| Compound | Space group | Case | Theory | Remark | Result | lab value |
|---|---|---|---|---|---|---|
| CoAg | P21/m | - | DFT (PBEsol) | - | crystal density 10.06 g/cm3; average distance from each atom to its closest neighbor 2.482 Å; a-axis length 2.670 Å; b-axis lattice constant 4.025 Å; unit-cell parameter c 5.285 Å; interaxial angle β in the conventional cell 104.2 degrees | - |
| CuPt | Pmma | - | DFT (PBEsol) | - | crystal density 16.21 g/cm3; average distance from each atom to its closest neighbor 2.587 Å; a-axis length 4.330 Å; b-axis lattice constant 2.775 Å; unit-cell parameter c 4.411 Å; average of the 12 shortest interatomic distances from the Cu site 2.663 Å | CuPt (hongshiite, R-3m): density 15.75 g/cm³ |
| tetragonal AlPt | P4/mmm | - | DFT (PBEsol) | - | crystal density 12.87 g/cm3; average distance from each atom to its closest neighbor 2.650 Å; a-axis length 3.040 Å; unit-cell parameter c 3.102 Å; average of the 12 shortest interatomic distances from the Al site 2.780 Å | AlPt (P213): density 12.8 g/cm³ (X-ray) |
| triclinic LuSeO3F | P-1 | - | DFT (PBEsol) | - | crystal density 5.793 g/cm3; average distance from each atom to its closest neighbor 1.856 Å; a-axis length 4.271 Å; b-axis lattice constant 6.413 Å; unit-cell parameter c 6.818 Å; average of the 7 shortest interatomic distances from the Lu site 2.239 Å | a = 6.449, b = 6.844, c = 4.28 Å (on the paper's own axes) |
| cubic Ni6NAsBi2 | Fm-3m | - | DFT (r2SCAN) | - | crystal density 9.761 g/cm3; average distance from each atom to its closest neighbor 2.129 Å; a-axis length 8.361 Å; mean radius of the first coordination shell around the nickel site 1.863 Å | - |
| BaGa2PbO6 | R-3 | - | hybrid DFT (HSE06) | - | crystal density 6.213 g/cm3; average distance from each atom to its closest neighbor 2.054 Å; a-axis length 5.326 Å; unit-cell parameter c 18.93 Å; average of the 3 shortest interatomic distances from the Ga site 1.960 Å | - |
| monoclinic Mn2Pd3Ag4Au2 | C2/m | antiferromagnetic order between adjacent (001) planes | DFT (r2SCAN) | - | crystal density 11.66 g/cm3; average distance from each atom to its closest neighbor 2.794 Å | - |
| Hf2LuCo9 | R-3m | - | DFT (r2SCAN) | - | crystal density 11.02 g/cm3; average distance from each atom to its closest neighbor 2.489 Å; a-axis length 4.852 Å; unit-cell parameter c 23.56 Å; average of the 20 shortest interatomic distances from the Lu site 3.054 Å | - |
| tetragonal Sc2MnFeIr2Al2 | P-4m2 | - | DFT (PBEsol) | - | crystal density 9.223 g/cm3; average distance from each atom to its closest neighbor 2.633 Å; a-axis length 4.309 Å; unit-cell parameter c 6.198 Å; average of the 8 shortest interatomic distances from the Sc site 2.654 Å | - |
| orthorhombic TaMo6 | Fmmm | - | DFT (r2SCAN) | - | crystal density 11.27 g/cm3; average distance from each atom to its closest neighbor 2.720 Å; a-axis length 3.168 Å; b-axis lattice constant 4.496 Å; unit-cell parameter c 31.30 Å; minimum distance from Mo to any other atom 2.712 Å | - |
| hexagonal Co4RhNi | P-6m2 | - | DFT (PBEsol) | - | crystal density 9.922 g/cm3; average distance from each atom to its closest neighbor 2.433 Å; a-axis length 2.527 Å; unit-cell parameter c 12.02 Å; average of the 12 shortest interatomic distances from the Rh site 2.553 Å | - |
| orthorhombic Co2PtMn | Pmmm | - | DFT (PBEsol) | not the ground state | crystal density 13.23 g/cm3; average distance from each atom to its closest neighbor 2.443 Å; a-axis length 2.592 Å; b-axis lattice constant 3.414 Å; unit-cell parameter c 5.218 Å; average of the 12 shortest interatomic distances from the Mn site 2.501 Å | - |